Calculated properties

Task: estimate the r²SCAN+rVV10 result for HfSeTe in P-6m2 ((0001) biaxial strain, ε = -1%) (remark: doubtful).
Answer: DOS near E_F (about ±0.2 eV) 0.250 states/eV per atom

Task: estimate the GFN1-xTB (tight binding) result for ordered WS1.75Se0.25 in P3m1 (+2.4% uniaxial deformation along [1-100]).
Answer: theoretical lowest direct band-gap energy E_dir 1.332 eV

Task: estimate the PBEsol result for GaMnSe2Br in P2/m (remark: not the ground state).
Answer: cell volume per atom 23.5 Å^3/atom

Task: estimate the r²SCAN result for ordered W0.5Mo0.5 in Cmmm ((100) biaxial strain, ε = +1.6%).
Answer: DOS near E_F (about ±0.2 eV) 0.495 states/eV per atom, mean Fermi velocity ⟨v_F⟩ 7.902 10⁵ m/s and mean in-plane normal stress in the tension-positive convention 8.541 GPa

Q: What does PET-OMat-S (machine-learned potential) give for CrZrN2 in P-6m2 (remark: not the ground state)?
A: The ΔH_f is -0.98 eV atom⁻¹.

Q: What does PBE+D3(BJ) give for Sn5Ge5Si2 in Cm (+5.4% shear strain between [100] and [010])?
A: The DOS near E_F (about ±0.4 eV) is 0.113 states/eV per atom.

Task: estimate the HSE03 result for thorium brannerite (ThTi2O6) (under uniaxial strain of +3% in the [001] direction, other dimensions fixed).
Answer: theoretical lowest direct band-gap energy E_dir 4.621 eV

Q: What does optB88-vdW give for Ta2W3CN4 in Amm2 (+1% uniaxial strain along [001])?
A: The theoretical band gap E_g is 0.00 eV.

Q: What does HSE06 give for an isolated sheet of GeSb2Se4?
A: The theoretical lowest direct band-gap energy E_dir is 0.632 eV.

Task: estimate the r²SCAN result for Ga in I-43d (-0.8% uniaxial strain along [111]).
Answer: cell volume per atom 17.8 Å^3/atom
In experiments on unstrained Ga (Cmcm), the volume is 18.68 Å³/atom (257 K, diffraction).

Task: estimate the optB88-vdW result for aluminum phosphide in P6_3/mmc.
Answer: theoretical band gap E_g 0.51 eV
Measurements on AlP (cubic, F-43m) find a band gap of 2.4 eV (298 K).

Task: estimate the MACE-MPA-0 (machine-learned potential) result for ZnHgSeTe in P2 (biaxially strained by +3% in the (001) plane, cell otherwise fixed).
Answer: strain-induced change in total energy 7.969 meV/atom and mean in-plane normal stress in the tension-positive convention 1.382 GPa

Q: What does r²SCAN give for Ba2TiSnO6 in P4/mmm (+1.2% uniaxial strain along [001])?
A: The cell parameter a is 5.727 Å, the unit-cell parameter c is 4.128 Å, the mass per unit volume is 6.590 g cm⁻³, the mean nearest-neighbour (NN) spacing is 2.179 Å, the minimum first-shell distance around Ti is 1.974 Å and the longest Ti bond length in the first coordination shell is 2.064 Å.

Q: What does PET-MAD-S 1.6 (machine-learned potential) give for Pb2Rb2H5Br in P4/mmm?
A: The cell volume per atom is 23.6 Å^3/atom.

Q: What does PBEsol give for PtCoGeSi in Pmn2_1?
A: The ΔH_f is -0.53 eV atom⁻¹.

Q: What does PET-OMAD-S (machine-learned potential) give for AlGa3N3Sb in P3m1?
A: The lowest Γ-point phonon frequency excluding acoustic modes (imaginary reported as negative) is 25.39 1/cm.